DFT-PBE gives tetragonal W2MoO9 (tungsten molybdenum oxide) (P4/mmm) (at 3 GPa) an a of 3.813 Å, a unit-cell parameter c of 11.44 Å, a mass density of 6.067 g/cm³, a mean NN distance of 1.905 Å, a shortest bond length from W to its first coordination sphere of 1.907 Å and a longest W–neighbour distance in the first coordination sphere of 1.911 Å.
HSE06@PBE predicts that rhombohedral InGa2AlO6 (indium gallium aluminum oxide) (R3) has a computed lowest direct bandgap of 4.051 eV.
Stillinger-Weber (force field) predicts that wurtzite CdTe (P63mc) (+0.5% biaxial strain in the (0001) plane) has an elastic strain energy of 0.427 meV atom⁻¹ and a mean in-plane normal stress in the tension-positive convention of 0.401 GPa.
GFN1-xTB (tight binding) gives trigonal SnSi5C4Ge2 (P3m1) ((10-10) plane strained biaxially by +1.5%) an electronic density of states near the Fermi level (within about 0.4 eV) of 0.109 states/eV per atom, an elastic strain energy of 5.538 meV atom⁻¹ and a mean in-plane normal stress in the tension-positive convention of 3.683 GPa.
DFT-PBE gives hexagonal titanium carbide (TiC) (P-6m2) a volume of 10.8 A^3/atom. Measurements on TiC (Fm-3m) find a volume of 10.13 Å³/atom (diffraction).
TPSS predicts that rhombohedral ScBi3O6 (scandium bismuth oxide) (R3) (remark: doubtful: it includes the strain energy of another functional's geometry) has a formation energy from the elements of -1.81 eV per atom.
DFT (LDA) predicts that hexagonal TaNbC2 (tantalum niobium carbide) (P-6) has an electronic density of states near the Fermi level (within about 0.4 eV) of 0.529 states/eV per atom.
DFT-HSE06 predicts that trigonal Tl2Ga2SSe3 (P3m1) (remark: doubtful: the step to a band edge, which was taken from another method's bands, may not hold here) has a computed band gap of 0.43 eV.
AM05 gives cubic zirconium nitride ((001) plane strained biaxially by +1.5%) an electronic density of states near the Fermi level (within about 0.2 eV) of 0.332 states/eV per atom, an avg. Fermi velocity v_F of 10.11 10⁵ m/s, an elastic strain energy of 9.649 meV atom⁻¹ and a mean in-plane normal stress in the tension-positive convention of 8.834 GPa.
PET-OMat-S (machine-learned potential) gives tetragonal InSc3N4 (indium scandium nitride) (P4/mmm) a single-crystal elastic constant C44 of 130.5 GPa, a Hill-averaged Poisson ratio of 0.222, a longitudinal sound speed in the polycrystalline material of 8.094 km/s, a polycrystalline transverse sound velocity of 4.841 km/s and a Θ_D (elastic) of 698.0 K.
DFT-r2SCAN gives CsCl-type AgZn ((001) plane strained biaxially by +2%) an electronic density of states near the Fermi level (within about 0.2 eV) of 0.235 states/eV per atom, an avg. Fermi velocity v_F of 14.69 10⁵ m/s, an elastic strain energy of 3.050 meV atom⁻¹ and a mean in-plane normal stress in the tension-positive convention of 2.021 GPa.
DFT-PBE predicts that orthorhombic LiFeNbO4 (lithium iron niobium oxide) (Imma) has a volume of 11.5 A^3/atom.